* monoclinic CsPdBr3 (C2/m): HSE06 hybrid DFT lattice constant a 7.739 Å, lattice constant b 10.95 Å, lattice constant c 9.474 Å, density 3.993 g/cm³, mean distance to the nearest neighbour 2.692 Å, β of the conventional cell 96.84 °
* tetragonal SrCuSeF (P4/nmm): HSE06 hybrid DFT lattice constant a 4.074 Å, lattice constant c 8.902 Å, density 5.600 g/cm³, mean distance to the nearest neighbour 2.509 Å, shortest distance between two atoms 2.487 Å; vs experiment: a = 4.063, c = 8.842 Å (diffraction)
* LaScNi2Sn2 (P-3m1): r2SCAN meta-GGA lattice constant a 4.444 Å, lattice constant c 7.346 Å
* cubic Rb2TcCl6 (Fm-3m): r2SCAN meta-GGA lattice constant a 9.908 Å
* rhombohedral Y2SnC (R-3m): r2SCAN meta-GGA lattice constant a 3.635 Å, lattice constant c 23.57 Å, density 5.697 g/cm³, mean distance to the nearest neighbour 2.701 Å, shortest distance between two atoms 2.491 Å
* BaPt2As2 (I4/mmm): r2SCAN meta-GGA lattice constant a 4.539 Å, lattice constant c 20.41 Å, density 10.70 g/cm³, mean distance to the nearest neighbour 2.739 Å, shortest distance between two atoms 2.524 Å
* Sr2TcO4, slab model of the (001) surface, about 13 Å thick: GGA-PBEsol lattice constant a 3.834 Å, mean distance to the nearest neighbour 2.146 Å, height between the outermost atoms 10.60 Å
* orthorhombic Zn2MnPN4 (Fmm2), point defect Sn(P), 1 in 4: r2SCAN meta-GGA lattice constant a 6.388 Å, lattice constant b 6.381 Å, lattice constant c 8.702 Å, mean distance from the doped site to its 4 nearest neighbours 2.034 Å, change in volume per atom 3.798 %